Computed values

Compound  Space group  System  experiment  Theory  Remark  Result
β-O4SiSr2  P21/c  -  -  r²SCAN+rVV10, averaged at 300 K  -  ⟨mh*⟩ 4.49 m_0
AgAsGa2Se2  I-4m2  -  -  r²SCAN+rVV10  -  D_calc 5.57 g cm⁻³; energy relative to competing phases 24 meV per atom; atomization energy per atom 3.42 eV atom⁻¹
CoP3  Im-3  -  volume 14.33 Å³/atom (diffraction)  r²SCANh  -  average volume per atom 14.1 A^3/atom
C5Nb6  Pmmm  -  -  DFT-r2SCAN  -  G 179 GPa; Young's modulus (Y) 442 GPa
Fe3MnSi4  R3  point defect N_i  -  DFT-r2SCAN  -  binding energy for single-N insertion -1.77 eV; ΔV on adding one N atom 9.8 Å³; change in total cell magnetisation on addition of one nitrogen atom -0.90 Bohr magnetons
AlGeSe  R-3m  -  -  r²SCAN+D4  -  barrier height for layer gliding 1.21 meV/Å²
Fe7Co4Ga  C2/m  (11-1) surface  -  DFT-r2SCAN  -  surface energy γ 2.48 J/m^2
Sr3Al2As4  C2/c  -  -  DD-r²SCANH with spin-orbit coupling  -  calculated band-gap energy 2.06 eV
Ca3O7Ti2  Cmc21  -  band gap 3.94 eV (single crystal, 300 K, optical absorption)  DFT-HSE06  -  calculated band-gap energy 4.06 eV
K4O5U  P-1  (01-1) surface plane  -  DFT-r2SCAN  may be polar  surface energy γ 0.53 J/m^2
CuAu-ordered GaAs0.5P0.5  -  point defect Cd_i  -  the study of a defect in DD-RSH-CAM (with r²SCAN's lattice and size correction)  -  DD-RSH-CAM donor transition level below the conduction band minimum 0.31 eV; deepest defect level from the nearest band edge (DD-RSH-CAM) 0.66 eV
Ag5Hg  Cmmm  (131) surface plane  -  r²SCAN+rVV10  -  work function 4.53 eV
AlHSiSr  P3m1  -  -  DFT-r2SCAN  -  heat of formation -0.53 eV atom⁻¹
Zr3TiO  Pm-3m  -  -  DFT-r2SCAN  -  D_calc 6.25 g cm⁻³; energy relative to competing phases 77 meV per atom; atomization energy per atom 6.08 eV atom⁻¹; DOS at the Fermi level 0.80 per eV per atom
Ag8Cd4Ge3NbSe4Te12  Cm  (010) surface plane  -  r²SCAN+rVV10  -  work function 5.33 eV
Si2N3H  Cmc21  -  -  r²SCAN+rVV10  -  energy gain upon hole self-trapping 0.30 eV; self-trapped hole level depth 1.03 eV
CaAl(HAsO4)(AsO4)·2H2O  P21  (001) surface plane  -  r²SCAN+rVV10  -  valence band maximum below the vacuum level 7.71 eV
Mg2Cd3Se5  I-4m2  Sb on Se's site  -  r²SCAN+rVV10, against HSE06's band edges  -  acceptor level above the VBM 1.25 eV; deepest defect energy level (above the VBM or below the CBM, whichever is closer) 1.01 eV
Ag2MgS3SeSi  Cm  -  -  DFT-r2SCAN  -  magnetic moment per atom 0.00 μB per atom
Al15AsMg24N32  P1  -  -  r²SCANh  -  average volume per atom 10.9 A^3/atom
CdLi2P2Zn  R3m  -  -  DFT-r2SCAN  -  average volume per atom 17.2 A^3/atom
Ga2O4Zn spinel  -  -  -  QSGW  -  calculated band-gap energy 6.33 eV
Al15Mg24N32Sb  P1  -  -  DD-r²SCANH with spin-orbit coupling  -  calculated band-gap energy 3.14 eV
Ba4BiS2  Cmcm  -  -  DFT (LDA)  -  heat of formation -1.57 eV atom⁻¹
CdTeY2  Cmcm  (010) surface plane, slab: large  -  DFT-r2SCAN  -  E_ads(Cl) from r2SCAN -1.67 eV
BiCr2GdO8  I-4m2  -  -  r²SCAN+rVV10  -  average volume per atom 13.7 A^3/atom
Ba3Sn2  P43212  (100) surface plane  -  DFT-r2SCAN  -  surface energy γ 0.59 J/m^2
HfZr5BN5  C2/m  no spin  -  DFT-r2SCAN  -  heat of formation -1.76 eV atom⁻¹
CuGeAsTe  R3m  (0001) surface  -  r²SCAN+rVV10  -  surface energy γ 0.59 J/m^2
Ba2Mg2Al15  R-3m  (0001) surface  -  DFT-r2SCAN  -  surface energy γ 0.73 J/m^2
La3Pd4  R-3  (01-12) surface plane  -  DFT-PBEsol  -  surface energy γ 1.07 J/m^2
Al3TaTi4  I4/mcm  (301) surface plane  -  DFT-r2SCAN  -  surface energy γ 2.15 J/m^2